Computed values

When K₆NbSe₁₆Ta (C2, no. 5) ((001) biaxial strain, ε = +1%) is calculated with DFT-PBE, the cell parameter a is 13.56 Å, the lattice parameter b is 8.679 Å, the cell parameter along the c axis is 13.30 Å, the crystal density is 3.828 g/cm^3, the average nearest-neighbor distance ⟨d_NN⟩ is 2.653 Å and the distance from niobium to the closest atom in its first coordination shell is 2.665 Å.
We ran DFT-HSE06 on HfO₆Pb₂Ti (P4/mmm, no. 123) and found that its computed E_g^dir is 3.597 eV.
We ran DFT-PBE on Mg6MnO8 (Fm-3m) (remark: doubtful) and found that its electron band mass is 3.28 m₀.
We ran DFT-PBE on Se₃W (Pbca, no. 61) and found that its crystal density is 5.232 g/cm^3, its average nearest-neighbor distance ⟨d_NN⟩ is 2.366 Å, its cell parameter a is 8.796 Å, its lattice parameter b is 8.810 Å, its cell parameter along the c axis is 13.79 Å and its average Se-site bond length (first coordination sphere) is 2.422 Å.
We ran PET-OMAD-S (machine-learned potential) on Mo₆TaW (Pm, no. 6) ((001) biaxial strain, ε = +0.5%) and found that its average volume per atom is 16 Å^3/atom.
We ran DFT-PBEsol on 39R-CSi (R3m, no. 160) ((0001) biaxial strain, ε = +4.5%) and found that its hole effective mass m_h* harmonically averaged over directions is 0.513 m₀, its E_strain is 70.12 meV atom⁻¹ and its average in-plane normal stress (+ tensile, − compressive) is 22.11 GPa. In experiments on unstrained CSi (4H, P63mc), the hole mass is 1 m_e (density-of-states).
We ran MEAM (force field) on CoMn (Pm3̄m, no. 221) ((111) biaxial strain, ε = -1.5%) and found that its E_strain is 5.354 meV atom⁻¹ and its average in-plane normal stress (+ tensile, − compressive) is -5.094 GPa.
We ran MACE-MPA-0 (machine-learned potential) on Pd2Ni2GeSi3 (Pm) (remark: without LO-TO splitting) and found that its ω_max(Γ) is 356 cm^-1.
We ran revTPSS on CoFe₂Pd (P4/mmm, no. 123) and found that its electronic DOS in a window of about ±0.2 eV centered on the Fermi energy is 0.594 states/eV per atom, its avg. Fermi velocity v_F is 3.812 10⁵ m/s, its spin polarization near the Fermi level is -51.46 % and its maximum site-projected spin moment is 2.933 μB.
We ran MACE-MPA-0 (machine-learned potential) on theta-Al₂O₃ and found that its total energy with respect to the R3̄c structure is 9.42 meV atom⁻¹.
We ran DFT-PBEsol on CdHgSeTe (R3m, no. 160) and found that its lowest optical phonon frequency at Γ (imaginary shown as negative) is 24.85 cm^-1.
When O₃PbZr (Amm2, no. 38) (+3% biaxial strain parallel to (001), zero out-of-plane strain) is calculated with DFT-PBEsol (remark: doubtful), the E_strain is 25.85 meV atom⁻¹.
When MoS₂Se₂Ta (P3m1, no. 156) ((0001) biaxial strain, ε = -1.5%) is calculated with PBE+D3(BJ), the average volume per atom is 19 Å^3/atom.
When zincblende GaP is calculated with DFT-PBEsol, the mean electronic dielectric constant ε_∞ is 10.61, the n_avg (long-wavelength limit, mean over directions) is 3.258 and the birefringence n_∥ − n_⊥ relative to the optic axis is 0.000. When it is measured, the electronic permittivity is 8.8 (cubic) and the refractive index is 3.3 (at 1-2 THz).
We ran DFT-PBEsol on FeMn₂Ni₄Pt (Pmm2, no. 25) and found that its electronic DOS in a window of about ±0.2 eV centered on the Fermi energy is 1.186 states/eV per atom, its spin polarization near the Fermi level is 20.86 % and its maximum site-projected spin moment is 3.118 μB.
We ran PET-OMAD-S (machine-learned potential) on h-BN-type MgO and found that its Hill-averaged shear modulus G_H is 57.59 GPa, its Young's modulus E in the Hill approximation is 150.3 GPa and its total energy with respect to the NaCl-type structure is 67.18 meV atom⁻¹. Experiment gives MgO (Fm-3m) a shear modulus of 130.8 GPa. Experiment gives MgO (cubic, Fm-3m) a Young's modulus of 320 GPa.
When Ge₄Si₄VW₃ (Imm2, no. 44) is calculated with DFT-PBE, the computed band gap is 0.0 eV.
We ran PW91 on C₂SiV (P3m1, no. 156) and found that its electronic DOS in a window of about ±0.4 eV centered on the Fermi energy is 0.415 states/eV per atom, its spin polarization near the Fermi level is 19.68 % and its maximum site-projected spin moment is 0.652 μB.
When BiNa₆Sb (P6̄m2, no. 187) (uniaxial strain ε = +2% along [0001]) is calculated with PET-MAD-S 1.6 (machine-learned potential) (remark: without LO-TO splitting), the ω_max(Γ) is 189 cm^-1.
When SnO (Pmn21) (-1% biaxial strain in the (010) plane) is calculated with DFT (LDA), the hole effective mass m_h* harmonically averaged over directions is 0.801 m₀, the E_strain is 1.006 meV atom⁻¹ and the average in-plane normal stress (+ tensile, − compressive) is -0.921 GPa.
When F₂OTi (P4/mmm, no. 123) is calculated with PET-OMat-S (machine-learned potential), the average volume per atom is 14 Å^3/atom.
When Ba₂O₆TaTi (P4/mmm, no. 123) ((001) biaxial strain, ε = -2%) is calculated with DFT-PBE, the average volume per atom is 13 Å^3/atom.
We ran PBE+D3(BJ) on ZrTi2SnS8 (C2/m) (+1.5% uniaxial strain along [100]) and found that its maximum first-shell Zr–neighbour separation r_max is 2.568 Å and its mean lateral strain ε_lat is -0.176 %.
We ran r²SCAN+rVV10 on monoclinic InSe ((001) biaxial strain, ε = +3.6%) and found that its E_strain is 14.06 meV atom⁻¹ and its average in-plane normal stress (+ tensile, − compressive) is 2.438 GPa.
When N₃TaTiZr (P3̄m1, no. 164) (P3̄m1 configuration, 0% heteroatomic pairs) is calculated with PET-MAD-S 1.6 (machine-learned potential), the energy relative to the ordered P3m1 structure is 10.48 meV atom⁻¹.
We ran rev-vdW-DF2 on S₄SiSn₂ (P2₁/c, no. 14) (+4.5% [010] uniaxial strain, lateral dimensions fixed) (remark: doubtful) and found that its electron band mass is 0.86 m₀.
We ran DFT-PBE on AgTeTl (Pnma, no. 62) ((001) biaxial strain, ε = +1.6%) and found that its cell parameter a is 8.903 Å, its lattice parameter b is 5.013 Å, its cell parameter along the c axis is 7.876 Å, its crystal density is 8.312 g/cm^3, its average nearest-neighbor distance ⟨d_NN⟩ is 3.021 Å and its distance from silver to the closest atom in its first coordination shell is 2.834 Å. In the lab, AgTeTl (Pnma) shows a = 8.754, b = 4.854, c = 7.75 Å (diffraction, on the paper's own axes).
We ran DFT-PBEsol on O₁₀SbTaV₂ (P4, no. 75) and found that its crystal density is 5.279 g/cm^3, its average nearest-neighbor distance ⟨d_NN⟩ is 1.764 Å, its cell parameter a is 6.736 Å, its cell parameter along the c axis is 3.914 Å and its mean bond length between the Sb site and its 6 nearest neighbours is 1.984 Å.
We ran GFN1-xTB (tight binding) on SnSi3C2Ge2 (P3m1) and found that its lowest optical phonon frequency at Γ (imaginary shown as negative) is 48.60 cm^-1.
We ran DFT (LDA) on MoSTe (P63mc) and found that its heat of formation is -0.7 eV per atom.
We ran DFT-PBEsol on NbO₄Ti (Cmmm, no. 65) (uniaxial strain ε = -1.5% along [100]) and found that its average volume per atom is 11 Å^3/atom.
We ran DFT-PBEsol on alpha-Ga₄GeO₈ (+2.25% shear deformation between [010] and [001]) and found that its electron band mass is 0.26 m₀.